Computed values

At the PET-OMat-S (machine-learned potential) level, wurtzite boron phosphide (+1.6% uniaxial deformation along [11-20]) (remark: without LO-TO splitting) shows a highest zone-center phonon frequency of 793 cm⁻¹. As measured, unstrained BP (zinc blende, F-43m) has a highest zone-centre phonon of 794 cm⁻¹ (300 K, Raman scattering). At the DFT (r2SCAN) level, Cd2Zn3S4Se [Imm2] shows a formation energy of -0.88 eV per atom. According to HSE06+D3(BJ), chalcostibite copper antimony disulfide [Pnma] has a formation energy of -0.41 eV per atom. In experiments on it, the formation enthalpy is -0.329 eV per atom (at 298 K, by electromotive force measurements). At the B3PW91 level, beta-Ga2O3 [C2/m] (-2% biaxial strain in the (001) plane) shows a computed smallest direct gap of 4.676 eV. Measurements on unstrained Ga2O3 (β, C2/m) find a smallest direct gap of 4.9 eV (ARPES). At the DFT (r2SCAN) level, TaNb5AsSb5 [Imm2] shows a density of states within about 0.4 eV of the Fermi level of 0.338 states/eV per atom. At the DFT (r2SCAN) level, BaZnIn3 [I-4m2] shows a lowest optical phonon at the zone centre (negative if imaginary) of 25.58 cm⁻¹. At the OFR2 level, YGa [Cmcm] shows a volume of 23.2 Å³ per atom. When YGa (Cmcm) is measured, the volume is 23.79 Å³/atom (diffraction). At the DFT (r2SCAN) level, Sr2Co2GaGe [P4mm] (remark: doubtful: it relaxed to a cell whose proportions differ from the given one's by over 8%) shows a formation energy of -0.27 eV per atom. According to DFT (r2SCAN), Ca4NAsTe [Cmcm] (remark: without LO-TO splitting) has a highest zone-center phonon frequency of 490 cm⁻¹. At the DFT (LDA) level, LaHgPO [P4/nmm] shows a lowest optical phonon at the zone centre (negative if imaginary) of 33.38 cm⁻¹. At the DFT-PBEsol level, Ga3PAsSb [Cm] (same cell size and shape as In3PAsSb) (remark: without LO-TO splitting) shows a highest zone-center phonon frequency of 264 cm⁻¹. At the DFT-PBEsol level, Sn6SSe3Te2 [Pmm2] shows a formation energy of -0.38 eV per atom.